First-principles data

GFN1-xTB (tight binding) predicts that Al4As3Sb (P-43m) (uniaxial strain ε = +1.5% along [001]) has a volume of 22.7 Å³ per atom.
r2SCAN predicts that Al2As2GaP (P3m1) has a volume of 22.1 Å³ per atom.
r2SCAN predicts that La2ScAlO6 (I4/m) (+1% biaxial strain in the (001) plane) has a volume of 12.2 Å³ per atom.
PBEsol predicts that 1T-PdTe2 (under 2 GPa pressure) has a volume of 23.7 Å³ per atom. In experiments on PdTe2 (P-3m1) at ambient pressure, the volume is 23.90 Å³/atom (113 K, diffraction).
PBE+U predicts that Ba3FMnO4 (C2/c) has a volume of 17.9 Å³ per atom.
PET-OMat-S (machine-learned potential) predicts that MoWN2 (Pmm2) has a volume of 10.3 Å³ per atom.
PBE gives O6TiZr2 (P-3m1) a volume of 10.6 Å³ per atom.
PBE predicts that GdO4V (I4_1/amd) (+2% equibiaxial strain in (110)) has a volume of 14.3 Å³ per atom. Experiment gives unstrained GdO4V (I41/amd) a volume of 13.86 Å³/atom (293 K, diffraction).
RPBE gives IrScSi3 (I4mm) a volume of 16.8 Å³ per atom.
PBE gives HfMo2N3 (P-3m1) a volume of 10.7 Å³ per atom.
PET-MAD-S 1.6 (machine-learned potential) predicts that AsAuBr6Cs2 (Fm-3m) has a volume of 32.6 Å³ per atom.
Stillinger-Weber (force field) predicts that CdS2Zn (P3m1) (-3% equibiaxial strain in (0001)) has a volume of 21.3 Å³ per atom.
LDA gives CO4Si (P2_1) (+1.6% equibiaxial strain in (010)) a volume of 10.2 Å³ per atom.
PBEsol predicts that Cu2MgSnTe4 (I-4) (uniaxial strain ε = -1% along [001]) has a volume of 29.2 Å³ per atom.
GFN1-xTB (tight binding) predicts that 24R-CSi (under 16 GPa pressure) has a volume of 10.5 Å³ per atom. Measurements on CSi (24-layer polytype, R3m) at ambient pressure find a volume of 10.37 Å³/atom (diffraction).
GFN1-xTB (tight binding) gives Ga2AlAs3 (Imm2) (+1.5% biaxial strain in the (001) plane) a volume of 23.5 Å³ per atom.